Computed values

formula & observed & functional & V/N [A^3/atom] \\
\hline
β-dimolybdenum nitride & volume 11.76 Å³/atom (diffraction) & DFT (PBEsol) & 11.8 \\